Experimentally, Sr2PbO4 (Pbam) has a band gap of 1.75 eV (orthorhombic Pbam, powder, 300 K, UV-Vis diffuse reflectance).
Task: estimate the DD-r²SCANH with spin-orbit coupling result for Sr2PbO4 in Pbam.
Answer: calculated E_gap 3.49 eV

Q: What does DFT-r2SCAN give for ScTi15N8 in Imm2, #44?
A: The ΔEf is -1.44 eV atom⁻¹.

Q: What does DFT-HSE06 give for KNa2CuO2 in I4mm?
A: The calculated Eg (direct) is 3.78 eV.

Q: What does PET-MAD, on structures that it relaxed and DFT didn't give for a sylvanite AgAuTe4(010) slab (remark: on (010), next to Te)?
A: The MLIP activation barrier Ea for H2O dissociation from the gas phase at MLIP-optimized geometries is 1.43 eV, the dissociation barrier of adsorbed H2O (MLIP, on MLIP-relaxed structures) is 1.72 eV, the MLIP transition-state energy for H2O dissociation on MLIP-relaxed structures is 1.43 eV and the MLIP energy of adjacent coadsorbed H2O fragments (MLIP-relaxed structures) is 1.41 eV.

In experiments on LiCuIn2Se4 (alloy, I-42d), the band gap is 1.5 eV.
Q: What does HSE06+D3 give for LiCuIn2Se4 in I-4, #82?
A: The calculated Eg (direct) is 1.72 eV, the calculated band gap with SOC is 1.62 eV, the mass density is 5.29 g/cm^3 and the ΔE vs. competing phases is 3 meV atom⁻¹.

Q: What does r²SCAN+rVV10 give for Cu2HgSnTeSe3 in Cm, #8?
A: The bulk modulus B0 is 60 GPa.

Task: estimate the DFT-r2SCAN result for a MgPtIn(100) slab in Pnma, #62.
Answer: work function 3.37 eV

Q: What does DFT-r2SCAN give for La2Ni4CuGe3 in P-4m2, #115?
A: The calculated E_gap is 0.00 eV.

Q: What does DFT-r2SCAN give for ZrNi2Ge3 in I4/mmm, #139?
A: The volume per atom is 15.3 Å³ per atom.

When GaP (F-43m) is measured, the smallest direct gap is 2.9 eV (0 K), the band gap is 2.35 eV (zincblende, 0 K) and the density is 4.1297 g/cm³ (single crystal, 300 K).
Task: estimate the HSE06+D3 result for zincblende gallium phosphide.
Answer: calculated Eg (direct) 3.03 eV, calculated band gap with SOC 2.18 eV, mass density 4.23 g/cm^3 and ΔE vs. competing phases -406 meV atom⁻¹

Task: estimate the DFT-r2SCAN result for BaSr(O2)2 in C2/m.
Answer: volume per atom 15.6 Å³ per atom

Task: estimate the DFT-r2SCAN result for GdGaGe in P3m1, #156.
Answer: mass density 7.74 g/cm^3, ΔE vs. competing phases -9 meV atom⁻¹, cohesive energy 4.31 eV atom⁻¹ and electronic DOS g(EF) 0.17 per eV per atom

Q: What does DFT-r2SCAN give for CaNi2Ge3 in I4/mmm?
A: The ΔEf is -0.44 eV atom⁻¹.

Task: estimate the the study of a defect (r²SCAN, against HSE06's band edges) result for a substitutional nitrogen impurity at the oxygen site (N_O) in GeSiO4 in P3121, #152.
Answer: defect formation energy E_f (EF at midgap, most favorable chemical potentials) 3.17 eV

Q: What does r²SCAN (on a learned potential's structures, which DFT didn't relax again where its forces were small, with any size correction from that potential's own relaxations) give for lead aluminate in Ama2, #40 (ion: O, by: vacancy, directions: 3) (remark: here with no correction for the supercell's size)?
A: The migration barrier Em for 3D O diffusion by the vacancy mechanism is 1.76 eV.

Q: What does a learned potential, on slabs that it relaxed and DFT didn't give for BaPbO2 in C2/c, #15?
A: The mean surface energy γ of the equilibrium morphology (slabs relaxed by ML force field, not by DFT) is 0.45 J/m2, the percentage area of the dominant form in the equilibrium habit, from slabs optimised with a machine-learned interatomic potential and not DFT is 30 %, the flatness of the equilibrium crystal shape from slabs relaxed with a machine-learning potential rather than DFT is 1.2, the Wulff shape elongation (MLIP-relaxed slabs, no DFT relaxation) is 1.17 and the ECS sphericity from MLFF-relaxed slabs without DFT relaxation is 0.899.

Q: What does DFT-HSE06 give for orthorhombic CaVO3 in Pnma, #62?
A: The calculated E_gap is 1.74 eV.

Task: estimate the r²SCAN+rVV10 result for Sr2PH in P21/c.
Answer: ΔEf -1.08 eV atom⁻¹

Q: What does r²SCAN+rVV10 give for HfW2O8 in P213?
A: The total magnetic moment per atom is 0.00 μB/atom.

Task: estimate the DFT-r2SCAN result for AgInTeSe in I212121, #24.
Answer: mass density 5.75 g/cm^3, ΔE vs. competing phases 12 meV atom⁻¹ and cohesive energy 2.96 eV atom⁻¹

Task: estimate the DFT-r2SCAN result for a Ho4Pd3AgAs4(210) slab in Pm, #6.
Answer: surface energy per unit area 0.87 J/m2

Q: What does HSE06, as a correction to r²SCAN+rVV10 give for a copper zinc germanium sulfide(010) slab in Pc, #7 (atoms: as cut)?
A: The HSE06 ionisation potential (IP) is 5.18 eV and the electron affinity (EA) from the HSE06 hybrid functional is 3.13 eV.

Task: estimate the DFT-r2SCAN result for a neutral C vacancy in Zr4SiC3 in P63/mmc.
Answer: change in net spin moment caused by a single vacancy 0.00 Bohr magnetons

Task: estimate the DFT-r2SCAN result for a neutral vacancy on the aluminum sublattice (V_Al) in Zr3Al4C6 in R-3m, #166.
Answer: change in net spin moment caused by a single vacancy 0.00 Bohr magnetons

Q: What does DFT-r2SCAN give for Cd2TeSe in P-4m2?
A: The total magnetic moment per atom is 0.00 μB/atom.

Q: What does r²SCAN+rVV10 give for the (10-10) surface of Cs6OCl4 in R-3c?
A: The surface energy per unit area is 0.28 J/m2.

Task: estimate the B3LYP result for PbCd15Se16 in Im-3m, #229.
Answer: volume per atom 24.7 Å³ per atom

Q: What does r²SCAN+rVV10 give for In3AsO7 in Cmcm, #63?
A: The total magnetic moment per atom is 0.00 μB/atom.

Q: What does a search for surface states (r²SCAN+rVV10) give for AgGa2AsSe2 in I-4m2, #119?
A: The calculated in-gap extent of unoccupied surface states below the bulk CBM is 0.00 eV, the calculated intrusion of filled surface bands into the bulk gap is 0.00 eV and the calculated total in-gap energy width of surface states is 0.00 eV.

Task: estimate the DFT-r2SCAN result for m = 4 monophosphate tungsten bronze W2O4(PO4).
Answer: mass density 5.71 g/cm^3, ΔE vs. competing phases -3 meV atom⁻¹, cohesive energy 6.17 eV atom⁻¹ and electronic DOS g(EF) 0.22 per eV per atom

Task: estimate the DFT-r2SCAN result for Cr2Mn3Ga in P-3m1.
Answer: elastic shear modulus 66 GPa and modulus of elasticity in tension 159 GPa

Q: What does DFT-r2SCAN give for Li4Pd3Ga in Im-3m, #229?
A: The mass density is 6.63 g/cm^3, the ΔE vs. competing phases is 90 meV atom⁻¹, the cohesive energy is 3.09 eV atom⁻¹ and the electronic DOS g(EF) is 0.28 per eV per atom.